Ti2Mn2Ir2AlGe (P-4m2, No. 115) | SCAN+rVV10 | electronic density of states near the Fermi level (within about 0.2 eV): 0.502 states/eV per atom | spin polarization near EF: -83.01 % | largest single-site spin moment (m_max): 0.551 μB
VAg5Zn4 (P4/mmm, No. 123) | GGA-PBEsol | volume: 15.1 Å³ per atom
SrCuSe2 (Cmcm, No. 63), +2.4% biaxial strain in the (001) plane | rVV10 | electronic density of states near the Fermi level (within about 0.2 eV): 0.149 states/eV per atom
Zr4TiCrN6 (C2/m, No. 12) | r²SCAN | electronic density of states near the Fermi level (within about 0.4 eV): 0.291 states/eV per atom | spin polarization near EF: -12.26 % | largest single-site spin moment (m_max): 1.821 μB
Cs2SnF6 (cesium hexafluorostannate(IV)) (Fm-3m, No. 225) | GGA-PBEsol | formation energy per atom: -2.77 eV per atom
Co3Ni (P-6m2, No. 187), at 16 GPa | SevenNet-0 (machine-learned potential) | volume: 10.0 Å³ per atom
RbMg3CdP3 (Pmm2, No. 25), on the lattice of CsMg3CdP3 | r²SCAN (remark: doubtful) | directionally averaged hole effective mass (harmonic mean): 0.916 m0
PtNiAl2 (P4/mmm) | RPA@r2SCAN | formation energy per atom: -0.78 eV per atom
Sn2SSe, 2D slab, +1.5% biaxial strain in its plane | GGA-PBEsol | mean distance to the closest neighbouring atom: 2.622 Å | thickness d from the bottommost to the topmost atom: 2.729 Å | minimum distance from S to its nearest neighbors: 2.558 Å | longest S–X distance (X = first-shell neighbor): 2.762 Å
Te (tellurium) (Pm-3m, No. 221), at 1.5 GPa | PET-OMat-S (machine-learned potential) | longitudinal wave speed cL in a polycrystal: 3.370 km/s | transverse acoustic velocity vT in polycrystalline form: 1.417 km/s | elastic-constant Debye temperature TD: 150.6 K; vs experiment: Te (P3121) at ambient pressure: longitudinal speed of sound = 2610 m/s, or 2.61 km/s; Te (P3221) at ambient pressure: transverse speed of sound = 1.41 km/s (polycrystal, 98% dense, ultrasonic pulse-echo); Te (trigonal, P3121) at ambient pressure: Debye temperature = 153 K
Cu2WO5 (C2/m, No. 12) | optB88-vdW (remark: doubtful: it includes the strain energy of another functional's geometry) | formation energy per atom: -1.49 eV per atom
InGaSSe (Pmn21, No. 31), +2% biaxial strain in the (001) plane | r²SCAN | CBM effective mass: 0.42 m0